formula & symmetry & system & method & remark & result & measured \\
\hline
molybdenite (molybdenum disulfide) & #194 & - & r²SCAN+D4 & - & bulk modulus B0 55 GPa & bulk modulus 53.4 GPa (powder, energy-dispersive synchrotron XRD in a diamond anvil cell) \\
monoclinic tricalcium tungstate(110) surface & #14 & - & r²SCAN & - & specific surface energy 1.2 J/m2 & - \\
HoTaO4 & P2/c & - & r²SCAN & - & mean atomic volume 12 Å3/atom & - \\
tetragonal W2Si(001) surface & #129 & slab: large & r²SCAN & - & *H2O adsorption energy ΔE from r2SCAN -0.31 eV & - \\
tetragonal Al12K3O4N10(001) surface & #119 & - & r²SCAN+rVV10 & - & vacuum work function 3.6 eV & - \\
monoclinic CrZnP2S6 & #4 & - & r²SCAN+rVV10 & - & E_f -0.5 eV atom⁻¹ & - \\
β-manganese pyrovanadate & #12 & - & r²SCAN+U & - & E_f -2.3 eV atom⁻¹ & - \\
triclinic KSbF5 & #1 & - & a fit to the RPA's screening (on r²SCAN's bands) & - & screening wavenumber 1.39 Å⁻¹ & - \\
tetragonal Al2Ga2Ru3 & #139 & - & r²SCAN & - & mass per unit volume 8.68 g/cm^3; E_hull (compound itself excluded from the hull) 43 meV atom⁻¹; cohesive energy (E_coh) 5.09 eV atom⁻¹; density of states at the Fermi energy 0.56 per eV per atom & - \\
hexagonal Sn3MoTi5 & #193 & - & r²SCAN & - & net magnetization 0.0 Bohr magnetons per atom & - \\
monoclinic V2Tm2O7 & #4 & - & r²SCAN+U (on a learned potential's structures, which DFT didn't relax again where its forces were small, with any size correction from that potential's own relaxations) & here with no correction for the supercell's size & Em (O vacancy, 3D) 1.29 eV & - \\
cubic TaAlPb2O6(100) surface & #225 & - & r²SCAN & - & VBM depth below vacuum 5.5 eV & - \\